Simulation summary

Calculations on Co6 Cu1 Ti5 (Immm, no. 71) (-1.5% uniaxial strain along [001]) with r2SCAN yield a computed bandgap energy of 0.00 eV. With LDA, we obtain for Al1 Ga4 P5 (R3m, no. 160) (+2.4% biaxial strain in the (0001) plane) a harmonic mean of the directional hole effective masses of 0.207 m0. Experiment gives C2H5N7O4 (P21/c) at ambient pressure a volume of 9.37 Å³/atom (153 K, diffraction). Calculations on C2H5N7O4 (P21/c, no. 14) (at 0.5 GPa) with r²SCAN+D3(BJ) yield a V/N of 8.9 Å3/atom. When C6H8N2O3 (C2/c) is measured, the volume is 9.15 Å³/atom (120 K, diffraction). With HSE06+D3(BJ), we obtain for C6H8N2O3 (C2/c, no. 15) a V/N of 9.1 Å3/atom.